Na2MnGe2Se6 (space group I4/mcm) by r²SCAN0 => spin moment of Mn 4.48 μB
antifluorite Mg2Pb by r²SCAN-L => formation energy -0.09 eV/atom; vs lab value: formation enthalpy -0.182 eV/atom
K2PdSe10 (space group Pbam, No. 55), geometry from r2SCAN plus rVV10 nonlocal correlation by HLE17 => calculated least direct gap 1.07 eV
Ag2Mo2O7 (space group P-1, No. 2) by RPBE (remark: it relaxed far from the starting structure) => lattice constant a 7.139 Å, lattice constant b 10.987 Å, lattice constant c 9.576 Å, cell angle α 115.19 degrees, cell angle β 91.21 degrees, cell angle γ 121.53 degrees; vs lab value: a = 6.097, b = 7.507, c = 7.678 Å (295 K, powder XRD, on the paper's own axes)
BaCuB2O5 (space group C2, No. 5) by revPBE+D3 => formation energy -2.10 eV/atom
Bi3(TeO6)(BO3) (space group P63, No. 173), at the r2SCAN geometry by CAM-B3LYP => calculated least direct gap 7.02 eV
HgIn2Te4 (space group I-42m) by r²SCAN0 (remark: of the electrons alone, at long wavelengths) => refractive index 2.84, birefringence 0.000228
Zr2SnC MAX phase (space group P63/mmc, No. 194) by revPBE+D3 => isotropic shear modulus 92.0 GPa, isotropic Young's modulus 227 GPa, isotropic Poisson's ratio 0.236, elastic constant C11 249 GPa, elastic constant C12 66.3 GPa, elastic constant C13 102 GPa; vs lab value: Young's modulus 178 GPa (211 MAX phase)
tetragonal scheelite BiVO4 (space group I41/a, No. 88) by AM05 => volume 12.7 Å³/atom; vs lab value: BiVO4 (Pbcn): volume 13.44 Å³/atom (diffraction)
BaSn2S5 (space group Pccn, No. 56) by PBEsol => lattice constant a 6.658 Å, lattice constant b 10.637 Å, lattice constant c 11.242 Å; vs lab value: a = 6.674, b = 10.607, c = 11.394 Å (293 K, diffraction, on the paper's own axes)
Cu3Au-type CrPt3 by r2SCAN => volume 14.9 Å³/atom; vs lab value: volume 14.52 Å³/atom (diffraction)
BiPS4 (space group Ibca, No. 73) by vdW-DF3-opt2 => lattice constant a 10.937 Å, lattice constant b 10.676 Å, lattice constant c 19.357 Å; vs lab value: a = 10.601, b = 11.112, c = 19.661 Å (diffraction, on the paper's own axes)
Pb3BiV3O12 (space group Cc, No. 9), at the r2SCAN geometry by DD-RSH-CAM with spin-orbit coupling => calculated least direct gap 4.58 eV
aluminate sodalite Ca4Al6WO16 (space group I-43m, No. 217) by r²SCAN+D3 (remark: D3 may have made this false) => elastic constant C33 115 GPa, elastic constant C44 56.6 GPa, elastic constant C66 56.6 GPa
Bi2MnTe4 (space group R-3m, No. 166) by PBE+U => elastic constant C33 9.6 GPa, elastic constant C44 6.3 GPa, elastic constant C66 19.0 GPa
Nb2AlC MAX phase (space group P63/mmc, No. 194) by RPBE => longitudinal speed of sound 7.11 km/s, transverse speed of sound 4.23 km/s, Debye temperature 566 K; vs lab value: longitudinal speed of sound 7165 m/s, or 7.165 km/s (211 MAX phase), transverse speed of sound 4.31 km/s (by ultrasonic pulse echo, on a polycrystal), Debye temperature 540 K (polycrystal, calorimetric, low-temperature heat capacity)